Simulation summary

According to revPBE, a sheet of CrCoSeTe (remark: doubtful: it includes the strain energy of another functional's geometry) has an energy of formation of -0.25 eV/atom.
In experiments on NaPb (I41/acd), the volume is 31.04 Å³/atom (diffraction). At the SevenNet-l3i5 (machine-learned potential) level, NaPb in P4/mmm shows a volume of 29.4 Å³/atom.
At the r²SCAN level, Ti$_6$CN$_5$ in P2/m shows a density of states within about 0.4 eV of the Fermi level of 0.373 states/eV per atom.
Measurements on AlPO4 (phase not stated) find a density of 2.6 g/cm³ (298 K). At the GGA-PBE level, cristobalite-type AlPO4 in I-4 shows a lattice constant a of 5.095 Å, a lattice constant c of 7.457 Å, a density of 2.092 g/cm³, a mean distance to the nearest neighbour of 1.573 Å and a shortest distance from Al to another atom of 1.751 Å.
According to LAK, CrTiRu2O8 in P2/m, #10 (on the lattice of WTiRu2O8) (remark: doubtful) has a density of states within about 0.4 eV of the Fermi level of 0.680 states/eV per atom.
According to GGA-PBEsol, a 2D sheet of NiV$_2$O$_6$ (+1% equibiaxial in-plane strain) has a hole mass (harmonic mean over directions) of 2.432 m_e, a largest spin moment on one atom of 1.457 μB, an energy relative to the unstrained cell of 0.468 meV/atom and a mean in-plane stress, positive in tension of 0.739 N/m.
According to PET-OMat-S (machine-learned potential), Ca$_2$Ag$_2$CTe in P$\bar{6}$m2 has an energy of formation of 0.08 eV/atom.
At the GGA-PBEsol level, Sc$_2$In$_3$AlN$_6$ in Pmm2 shows a volume of 11.5 Å³/atom.
At the rigid-ion Morse (force field) level, GeSi$_2$O$_6$ in C222 (uniaxial strain ε = +2% along [100]) shows a volume of 15.0 Å³/atom.
In experiments on SnO2 (P42/mnm), the band gap is 3.6 eV (n-type). According to GGA-PBE, rutile SnO$_2$ in P4$_2$/mnm (biaxially strained by +1.5% in the (001) plane) (remark: doubtful) has a calculated smallest direct gap of 0.518 eV.
According to RPBE, Mo$_2$RhPt in Pmm2 (under biaxial strain of +1.6% in the (100) plane, other dimensions fixed) (remark: doubtful) has a mean Fermi velocity of 3.997 10⁵ m/s.
At the r²SCAN level, Ga$_5$ScN$_6$ in R3 (at the lattice parameters of Ga$_5$AlN$_6$) shows a mean distance to the nearest neighbour of 1.924 Å and a mean distance from the Sc site to its 4 nearest neighbours of 2.043 Å.
According to GGA-PBEsol, MgCdCu$_4$Si$_2$Se$_8$ in Pm has a calculated band gap of 0.59 eV.
According to GGA-PBEsol, Cu2CdSnO4 in P-3m1 (at 10 GPa) has a volume of 13.2 Å³/atom.
When Ga2AlN3 (alloy, P63mc) is measured, the band gap is 4.09 eV (film, photoluminescence peak). According to HSE, Ga$_2$AlN$_3$ in P6$_3$mc has a calculated band gap of 3.86 eV.
At the PET-OMat-S (machine-learned potential) level, Ir$_5$Ni in P$\bar{6}$m2 (remark: without LO-TO splitting) shows a top optical phonon of 244 cm-1.
According to HSE06@PBE, InGa$_3$Al$_3$P$_7$ in Cm has a calculated band gap of 2.18 eV.
According to mBJ, orthorhombic Ag$_2$SO$_4$ in Fddd (biaxially strained by -3% in the (100) plane) has a calculated smallest direct gap of 3.602 eV.
At the PBE+D3(BJ) level, Hf$_3$Sn$_2$Se$_6$Te$_4$ in P3m1 (at the lattice parameters of Hf$_3$Ti$_2$Se$_6$Te$_4$) shows a density of states within about 0.4 eV of the Fermi level of 0.364 states/eV per atom.
Experiment gives TlPbI3 (Cmcm) a volume of 40.81 Å³/atom (diffraction). According to GGA-PBEsol, TlPbI$_3$ in Pm$\bar{3}$m has a volume of 46.8 Å³/atom.
At the EAM (force field) level, NiCu$_3$ in Cmmm (under biaxial strain of +2.4% in the (100) plane, other dimensions fixed) shows an energy relative to the unstrained cell of 13.55 meV/atom and a mean in-plane stress, positive in tension of 7.454 GPa.
At the PBEsol0 level, Cu$_2$GaScO$_4$ in P$\bar{3}$m1 (at the lattice parameters of Cu$_2$GaAlO$_4$) shows a calculated smallest direct gap of 4.002 eV.
According to r²SCAN, Li2CdSiSe4 in I-4 has a shear modulus (Hill average) of 15.55 GPa, a Young's modulus (Hill average) of 40.81 GPa, an elastic constant C11 of 50.57 GPa, an elastic constant C12 of 24.43 GPa and an elastic constant C13 of 31.77 GPa.
At the GGA-PBE level, CdCoF4 in Cmmm (+1.5% shear strain between [001] and [100]) shows a net moment of 0.50 μB/atom.